Crystal & Case & Functional & Result & expt. \\
\hline
NiAs-type IrSn & zirconium on the tin site, x_Zr = 6.25% & r2SCAN meta-GGA & lattice constant a 3.996 Å; lattice constant c 5.632 Å; mean distance from the doped site to its 6 nearest neighbours 2.745 Å; change in volume per atom 0.324 % & - \\
orthorhombic perovskite SrNbO$_3$ & - & r2SCAN meta-GGA & lattice constant a 5.692 Å; lattice constant b 8.068 Å; lattice constant c 5.697 Å; density 5.801 g/cm³; mean distance to the nearest neighbour 2.151 Å; shortest distance between two atoms 2.026 Å & a = 5.689, b = 8.068, c = 5.694 Å (diffraction, on the paper's own axes) \\